Calculated properties

r2SCAN predicts that Ga2CuNi3Hf2 (P3m1) (-0.75% [0001] uniaxial strain) has a lattice parameter a of 4.077 Å, a unit-cell parameter c of 7.897 Å, a ρ of 10.75 g/cm3, a mean nearest-neighbour (NN) spacing of 2.486 Å, a shortest Ni–neighbor distance in the first coordination shell of 2.408 Å and a longest Ni–neighbour distance in the first coordination sphere of 2.729 Å. HSE06+D3 predicts that Ge2O3H2 (R-3) (remark: doubtful: two programs disagree under rev-vdW-DF2) has a lattice parameter a of 9.180 Å. Measurements on Al4IrCeSi2 (P4/mmm) find a = 4.236, c = 8.043 Å (tetragonal, EuIrAl4Si2-type, powder XRD). PBEsol predicts that Al4IrCeSi2 (P4/mmm) has a lattice parameter a of 4.219 Å, a unit-cell parameter c of 7.883 Å, a ρ of 5.875 g/cm3 and a mean nearest-neighbour (NN) spacing of 2.524 Å. rev-vdW-DF2 gives VTi3S3Se5 (P3m1) (+3% [1-100] uniaxial strain) a lattice parameter a of 3.453 Å, a unit-cell parameter c of 24.36 Å, a ρ of 4.615 g/cm3, a mean nearest-neighbour (NN) spacing of 2.500 Å, a shortest V–neighbor distance in the first coordination shell of 2.415 Å and a longest V–neighbour distance in the first coordination sphere of 2.453 Å. r2SCAN predicts that Nb2TiSi2 (P4/mbm) has a lattice parameter a of 6.666 Å, a unit-cell parameter c of 3.491 Å, a ρ of 6.205 g/cm3, a mean nearest-neighbour (NN) spacing of 2.513 Å, a shortest Nb–neighbor distance in the first coordination shell of 2.574 Å and a longest Nb–neighbour distance in the first coordination sphere of 2.668 Å. r2SCAN gives NbPb2AlO6 (Amm2) a lattice parameter a of 7.817 Å, a b-axis length of 5.604 Å, a unit-cell parameter c of 5.619 Å, a ρ of 8.505 g/cm3 and a mean nearest-neighbour (NN) spacing of 2.036 Å. r2SCAN gives AlGaZn2La (Imm2) (biaxially strained by +0.5% in the (001) plane) a lattice parameter a of 4.265 Å, a b-axis length of 4.282 Å, a unit-cell parameter c of 10.78 Å, a ρ of 6.180 g/cm3, a mean nearest-neighbour (NN) spacing of 2.667 Å and a shortest Al–neighbor distance in the first coordination shell of 2.557 Å. r2SCAN gives SnGe4Si7 (P3m1) (biaxially strained by +1.5% in the (0001) plane) a lattice parameter a of 4.017 Å, a unit-cell parameter c of 19.37 Å, a ρ of 3.718 g/cm3, a mean nearest-neighbour (NN) spacing of 2.408 Å, a shortest Sn–neighbor distance in the first coordination shell of 2.543 Å and a longest Sn–neighbour distance in the first coordination sphere of 2.598 Å. Experiment gives GaTaO4 (P2/c) a = 4.594, b = 5.572, c = 4.968 Å (powder XRD, on the paper's own axes). HSE06 predicts that wolframite-type GaTaO4 (P2/c) (+2% biaxial strain in the (001) plane) has a lattice parameter a of 4.688 Å, a b-axis length of 5.684 Å, a unit-cell parameter c of 4.885 Å, a ρ of 8.029 g/cm3, a mean nearest-neighbour (NN) spacing of 1.933 Å and a shortest Ga–neighbor distance in the first coordination shell of 1.954 Å. In experiments on GeSeTe (β), the density is 5.2 g/cm³ (phase obtained by shock compression). HSE06 gives GeSeTe (I212121) a lattice parameter a of 6.085 Å, a b-axis length of 6.453 Å, a unit-cell parameter c of 9.959 Å, a ρ of 4.743 g/cm3 and a mean nearest-neighbour (NN) spacing of 2.448 Å. Experimentally, VAl3 (I4/mmm) has a = 3.78, c = 8.322 Å (tetragonal). r2SCAN gives D022 VAl3 (I4/mmm) a lattice parameter a of 3.742 Å, a unit-cell parameter c of 8.236 Å, a ρ of 3.798 g/cm3 and a mean nearest-neighbour (NN) spacing of 2.646 Å. r2SCAN gives Pd8Mo (I4/mmm) (biaxially strained by -1.5% in the (001) plane) a lattice parameter a of 8.139 Å, a unit-cell parameter c of 3.997 Å, a ρ of 11.88 g/cm3, a mean nearest-neighbour (NN) spacing of 2.660 Å, a shortest Mo–neighbor distance in the first coordination shell of 2.666 Å and a longest Mo–neighbour distance in the first coordination sphere of 2.741 Å. PBEsol gives zinc hexafluorotitanate (Fm-3m) a lattice parameter a of 7.766 Å, a ρ of 3.223 g/cm3 and a mean nearest-neighbour (NN) spacing of 1.889 Å. r2SCAN predicts that ZnAg3Y4 (P4/mmm) (biaxially strained by +2% in the (001) plane) has a lattice parameter a of 3.680 Å, a unit-cell parameter c of 14.15 Å, a ρ of 6.453 g/cm3, a mean nearest-neighbour (NN) spacing of 3.138 Å, a shortest Y–neighbor distance in the first coordination shell of 3.114 Å and a longest Y–neighbour distance in the first coordination sphere of 3.680 Å. r2SCAN predicts that AlNi2V (P4/mmm) (biaxially strained by +2% in the (001) plane) has a lattice parameter a of 2.703 Å, a unit-cell parameter c of 6.485 Å, a ρ of 6.846 g/cm3, a mean nearest-neighbour (NN) spacing of 2.481 Å, a shortest Al–neighbor distance in the first coordination shell of 2.456 Å and a longest Al–neighbour distance in the first coordination sphere of 2.703 Å. r2SCAN gives Al4NiPtRu2 (P4mm) a lattice parameter a of 3.016 Å, a unit-cell parameter c of 11.58 Å, a ρ of 8.886 g/cm3 and a mean nearest-neighbour (NN) spacing of 2.534 Å. HSE06+D3 predicts that C3H5N9 (P-1) (biaxially strained by -2% in the (001) plane) has a lattice parameter a of 4.790 Å, a b-axis length of 5.762 Å, a unit-cell parameter c of 12.36 Å, a ρ of 1.694 g/cm3, a mean nearest-neighbour (NN) spacing of 1.186 Å and a shortest N–neighbor distance in the first coordination shell of 1.018 Å. Experiment gives Al8Fe4Gd (I4/mmm) a = 8.75, c = 5.01 Å (ThMn12 type, X-ray diffraction). PBE+U predicts that Al8Fe4Gd (I4/mmm) has a lattice parameter a of 8.725 Å and a unit-cell parameter c of 5.031 Å. Experiment gives unstrained SiO2 (amorphous, fused quartz glass) a density of 2.2 g/cm³ (293 K). r2SCAN gives silica (P212121) (biaxially strained by -1% in the (010) plane) a lattice parameter a of 6.860 Å, a b-axis length of 6.983 Å, a unit-cell parameter c of 7.050 Å, a ρ of 2.363 g/cm3, a mean nearest-neighbour (NN) spacing of 1.612 Å and a shortest Si–neighbor distance in the first coordination shell of 1.612 Å. When C4H6N6O3 (C2/c) is measured, a = 12.844, b = 8.919, c = 6.988 Å (100 K, X-ray diffraction, on the paper's own axes). HSE06+D3 predicts that C4H6N6O3 (C2/c) (biaxially strained by -2.4% in the (001) plane) has a lattice parameter a of 12.45 Å, a b-axis length of 8.523 Å, a unit-cell parameter c of 7.247 Å, a ρ of 1.699 g/cm3, a mean nearest-neighbour (NN) spacing of 1.144 Å and a shortest O–neighbor distance in the first coordination shell of 0.993 Å. HSE06 predicts that SnPb4S3Se2 (I4/mmm) (+2% [110] uniaxial strain) has a lattice parameter a of 4.298 Å, a unit-cell parameter c of 30.05 Å, a ρ of 7.191 g/cm3, a mean nearest-neighbour (NN) spacing of 2.945 Å, a shortest Sn–neighbor distance in the first coordination shell of 2.966 Å and a longest Sn–neighbour distance in the first coordination sphere of 3.072 Å. PBEsol predicts that YZnGa (Imm2) (-3% uniaxial strain along [001]) has a lattice parameter a of 4.387 Å, a b-axis length of 7.145 Å, a unit-cell parameter c of 7.274 Å, a ρ of 6.526 g/cm3, a mean nearest-neighbour (NN) spacing of 2.648 Å and a shortest Y–neighbor distance in the first coordination shell of 2.992 Å. HSE06 predicts that ZnCa4O5 (I4) has a lattice parameter a of 7.407 Å, a unit-cell parameter c of 4.790 Å, a ρ of 3.863 g/cm3 and a mean nearest-neighbour (NN) spacing of 2.247 Å. r2SCAN+D3(BJ) predicts that C14H12Ag2F6N4O4 (P-1) has a lattice parameter a of 6.609 Å, a b-axis length of 7.696 Å, a unit-cell parameter c of 8.500 Å, a ρ of 2.424 g/cm3 and a mean nearest-neighbour (NN) spacing of 1.227 Å.